Simulation summary

Cu4BeSi2S7 (space group Cc)
functional: HSE06 hybrid DFT
calculated Eg (direct): 1.85 eV
ρ: 3.74 g/cm³
formation energy with respect to competing phases: 21 meV atom⁻¹

Ca2PBr (space group R-3m)
functional: r²SCAN+rVV10
calculated Eg (direct): 2.10 eV

MgCd3Se4 (space group P-43m)
functional: r²SCAN+rVV10
calculated Eg (direct): 1.55 eV

Lu3AlO6 (space group R-3)
functional: HSE06 hybrid DFT
calculated Eg (direct): 6.31 eV

Al3SbTe2Se (space group Pca21)
functional: HSE06 hybrid DFT
calculated Eg (direct): 2.51 eV
calculated band gap including spin-orbit coupling: 2.28 eV

BaZn3O4 (space group P21/m)
functional: HSEsol
calculated Eg (direct): 3.25 eV
calculated band gap including spin-orbit coupling: 3.24 eV
ρ: 5.47 g/cm³
formation energy with respect to competing phases: 70 meV atom⁻¹

LuHf2Pt3Sn2Bi (space group Imm2)
functional: r2SCAN meta-GGA
calculated Eg (direct): 1.13 eV

NiAs-type MgSe (space group P63/mmc)
functional: HSE06 hybrid DFT
calculated Eg (direct): 3.38 eV
experiment: MgSe (zinc blende, F-43m): band gap 4.05 eV (300 K)

In4GaAs5 (space group I-4)
functional: HSE06 hybrid DFT
calculated Eg (direct): 0.50 eV
calculated band gap including spin-orbit coupling: 0.37 eV
ρ: 5.50 g/cm³
formation energy with respect to competing phases: 7 meV atom⁻¹
experiment: In0.8Ga0.2As (alloy, zinc blende, F-43m): band gap 0.56 eV (film, 77 K, photoluminescence)

BiBeO(PO4) (space group P21/c)
functional: HSE06 hybrid DFT
calculated Eg (direct): 4.06 eV
calculated band gap including spin-orbit coupling: 3.54 eV

La2Mo2O9 (space group P1)
functional: HSE06 hybrid DFT
calculated Eg (direct): 4.26 eV
calculated band gap including spin-orbit coupling: 4.25 eV
ρ: 5.47 g/cm³
formation energy with respect to competing phases: 36 meV atom⁻¹

BeB2O4 (space group I-4)
functional: HSE06 hybrid DFT
calculated Eg (direct): 9.01 eV
ρ: 3.26 g/cm³

K2CuAlAs2 (space group Ibam)
functional: HSE06 hybrid DFT
calculated Eg (direct): 1.51 eV
calculated band gap including spin-orbit coupling: 1.46 eV

Sr5Bi2Te2 (space group R3)
functional: HSE06 hybrid DFT
calculated Eg (direct): 1.72 eV
calculated band gap including spin-orbit coupling: 1.26 eV

sinoite (Si2ON2)
functional: HSE06 hybrid DFT
calculated Eg (direct): 6.60 eV

AuGaS2 (space group Ibam)
functional: HSE06 hybrid DFT
calculated Eg (direct): 1.45 eV
calculated band gap including spin-orbit coupling: 1.32 eV

LaYAl2O6 (space group Pmn21)
functional: HSE06 hybrid DFT
calculated Eg (direct): 6.38 eV
calculated band gap including spin-orbit coupling: 6.35 eV
ρ: 5.95 g/cm³
formation energy with respect to competing phases: 28 meV atom⁻¹

Zn2SnGeN4 (space group Pmn21)
functional: HSE06 hybrid DFT
calculated Eg (direct): 1.97 eV
calculated band gap including spin-orbit coupling: 1.97 eV

Hf3Pt3Sb4 (space group I-43d)
functional: HSE06 hybrid DFT
calculated Eg (direct): 1.49 eV

Tl2SrSe2 (space group R-3m)
functional: HSE06 hybrid DFT
calculated Eg (direct): 1.82 eV
calculated band gap including spin-orbit coupling: 1.61 eV

La2WO6 (space group C2/c)
functional: HSE06 hybrid DFT
calculated Eg (direct): 4.48 eV

CaYAlTiO6 (space group P21)
functional: HSE06 hybrid DFT
calculated Eg (direct): 5.10 eV
calculated band gap including spin-orbit coupling: 5.08 eV

BeSiO3 (space group Ibam)
functional: PBE0
calculated Eg (direct): 8.46 eV
ρ: 2.67 g/cm³
formation energy with respect to competing phases: 25 meV atom⁻¹

BaLaAgTe3 (space group Cmcm)
functional: HSE06 hybrid DFT
calculated Eg (direct): 1.84 eV
calculated band gap including spin-orbit coupling: 1.30 eV

K2ZnO2 (space group Ibam)
functional: HSE06 hybrid DFT
calculated Eg (direct): 3.71 eV

CaHg2O2 (space group P63/mmc)
functional: HSE06 hybrid DFT
calculated Eg (direct): 2.42 eV

HgZn2Be2S5 (space group C2)
functional: HSE06 hybrid DFT
calculated Eg (direct): 3.36 eV

NiMnFeNbO6 (space group R3)
functional: HSE06 hybrid DFT
calculated Eg (direct): 2.47 eV
calculated band gap including spin-orbit coupling: 2.43 eV

corundum-type V2O3 (space group R-3c)
functional: HSE06 hybrid DFT
calculated Eg (direct): 1.76 eV
experiment: V2O3 (C2/c): band gap 0.6 eV (at an unstated temperature)

KGaSe2 (space group I4/mcm)
functional: HSE06 hybrid DFT
calculated Eg (direct): 3.28 eV
calculated band gap including spin-orbit coupling: 2.90 eV

ZnAlAsS (space group Cc)
functional: HSE06 hybrid DFT
calculated Eg (direct): 2.87 eV
calculated band gap including spin-orbit coupling: 2.78 eV

CaFe3O(PO4)3 (space group P21/m)
functional: r²SCAN+U
calculated Eg (direct): 2.39 eV